Calculated properties

Na2VNbO6 in Fm-3m
functional: rSCAN
mean atomic volume: 11.4 Å^3/atom

Mg5ZnO6 in P2/m
functional: GGA-PBE
mean atomic volume: 9.7 Å^3/atom

HfSiSe in P4/nmm
functional: GGA-PBEsol
mean atomic volume: 17.6 Å^3/atom
measured: volume 18.27 Å³/atom (diffraction)

InAl3P4 in Pm
functional: r²SCAN
mean atomic volume: 21.7 Å^3/atom